First-principles data

* CuLuO2 in P63/mmc: TM volume per atom 15 Å³/atom
* Al3In3P2Sb4 in P3m1: GAM volume per atom 31 Å³/atom
* WTaRuNi in Pmmm: SCAN volume per atom 14 Å³/atom
* As4Au2Ba3Zn2 in P-3m1, uniaxial strain ε = -1.5% along [1-100]: DFT-PBEsol volume per atom 25 Å³/atom
* Cd2Zn3 in P-3m1: PET-MAD-S 1.6 (machine-learned potential) volume per atom 19 Å³/atom
* HfLiPtTl in F-43m: DFT (r2SCAN) volume per atom 17 Å³/atom
* α-VIr in Cmmm: r2SCAN+SOC volume per atom 14 Å³/atom [experiment: volume = 13.67 Å³/atom (diffraction)]
* LaPt2Sn in R-3m: DFT-PBEsol volume per atom 22 Å³/atom
* DyNaS2 in R-3m: MACE-MPA-0 (machine-learned potential) volume per atom 23 Å³/atom
* Cu2GeSTe2 in Imm2, uniaxial strain ε = +1.5% along [001]: DFT-PBEsol volume per atom 23 Å³/atom
* zinc-blende beryllium monoxide, -1% biaxial strain parallel to (110): MS-B86bl volume per atom 7 Å³/atom [experiment: unstrained BeO (P63mc): volume = 6.90 Å³/atom (diffraction)]
* CHfNTi3 in Amm2: PET-MAD-S 1.6 (machine-learned potential) volume per atom 13 Å³/atom
* dhcp palladium: DFT (r2SCAN) volume per atom 15 Å³/atom [experiment: Pd (Fm-3m): volume = 14.71 Å³/atom (diffraction)]
* Al2GaP3 in Immm: MS0 volume per atom 16 Å³/atom
* Sc2Zn in Cmcm: SOGGA volume per atom 20 Å³/atom
* TiMo2Al9 in Fmmm: vdW-DF3-opt1 volume per atom 15 Å³/atom